Experimentally, HfGeO4 (I41/a) has a volume of 10.34 Å³/atom (diffraction). Within PBEsol, hafnium germanate (No. 65) is found to have an atomic volume of 11 Å^3/atom.